Simulation summary

MACE-MPA-0 (machine-learned potential) predicts that tetragonal TiNb3Ru8 (No. 115) (remark: without LO-TO splitting) has a top zone-centre optical mode of 288 cm-1.

PBEsol predicts that WMo2Si6 (C222) (-1% uniaxial strain along [100]) (remark: without LO-TO splitting) has a top zone-centre optical mode of 422 cm-1.

PBE+D3(BJ) gives monoclinic HfTaSe4 (No. 10) ((100) plane strained biaxially by +1.2%) (remark: without LO-TO splitting) a top zone-centre optical mode of 240 cm-1.

PBEsol predicts that rhombohedral ordered Mg0.5Hg0.5S (No. 160) (remark: without LO-TO splitting) has a top zone-centre optical mode of 329 cm-1.

EAM (force field) gives tetragonal Fe2CoNi2 (No. 107) (remark: without LO-TO splitting) a top zone-centre optical mode of 290 cm-1.

PET-OMat-S (machine-learned potential) gives tetragonal ordered CoGa0.5Al0.5 (No. 123) (+3% strain along [110], no Poisson relaxation) (remark: without LO-TO splitting) a top zone-centre optical mode of 333 cm-1.

revPBE predicts that rocksalt indium nitride (remark: without LO-TO splitting) has a top zone-centre optical mode of 245 cm-1. In the lab, InN (F-43m) shows a highest zone-centre phonon of 457 cm⁻¹ (film, Raman scattering).

PBE predicts that tetragonal MgScS2I (No. 119) (constrained to the MgScSe2I lattice) (remark: doubtful; without LO-TO splitting) has a top zone-centre optical mode of 285 cm-1.

MEAM (force field) gives hexagonal TiAl (titanium aluminide) (No. 187) (under 8 GPa) (remark: without LO-TO splitting) a top zone-centre optical mode of 475 cm-1.

PET-OMat-S+D3(BJ) (machine-learned potential) predicts that hexagonal InTe (indium monotelluride) (No. 187) ((0001) plane strained biaxially by +0.75%) (remark: without LO-TO splitting) has a top zone-centre optical mode of 199 cm-1.

BLYP gives Pb2SSe (P4/mmm) (+3% uniaxial strain along [001]) (remark: without LO-TO splitting) a top zone-centre optical mode of 81 cm-1.

PBEsol predicts that hexagonal-diamond germanium (No. 194) ((0001) plane strained biaxially by +0.75%) (remark: without LO-TO splitting) has a top zone-centre optical mode of 286 cm-1. In experiments on unstrained Ge (4-layer polytype, P63/mmc), the highest zone-centre phonon is 299 cm⁻¹ (powder, Raman).